Th2S3-type Ti2O3 (Pnma); HSE06 hybrid DFT; atomic volume: 8.9 A^3/atom; vs observed: Ti2O3 (R-3c): volume 10.44 Å³/atom (diffraction)
ordered In<sub>0.25</sub>Al<sub>0.75</sub>As (P-43m); HSEsol; computed E<sub>gap</sub>: 2.08 eV
Mg2GeO4 (Fd-3m); HSE06 hybrid DFT; low-frequency dielectric constant: 8.0
CrB-type YSi (Cmcm); r2SCAN meta-GGA; intrinsic (phonon-limited) resistivity along the easy transport direction at room temperature: 11.55 μΩ-cm
AgMg<sub>2</sub>InS<sub>4</sub> (silver magnesium indium sulfide) (Pmn2<sub>1</sub>); r2SCAN+rVV10; ΔH<sub>f</sub>: -1.10 eV per atom
AsSc<sub>3</sub>Te<sub>2</sub> (C2/m); r2SCAN meta-GGA; width of the spectral range with hyperbolic behavior: 0.20 eV; chroma in the L*a*b* color space: 3; L*: 60; redness (a*): 0.00; CIE 1976 colour parameter b*: -3; minimum plasma energy over polarizations: 2.62 eV
Sc<sub>2</sub>Nb intermetallic (C2/m); r2SCAN meta-GGA; transport spin polarisation P<sub>t</sub> (negative for minority spin): 0.00 %; ω<sub>p</sub>,min over all directions: 1.90 eV; max. eigenvalue of the ω<sub>p</sub> tensor: 3.21 eV; resistivity–MFP product: 21.3 10⁻¹⁶ Ω m²; ρλ along the best axis: 12.7 10⁻¹⁶ Ω m²; resistivity times electron mean free path along the axis where the product is largest: 36.3 10⁻¹⁶ Ω m²
V2C (P-3m1); r2SCAN meta-GGA; magnetic moment: 0.00 μB/atom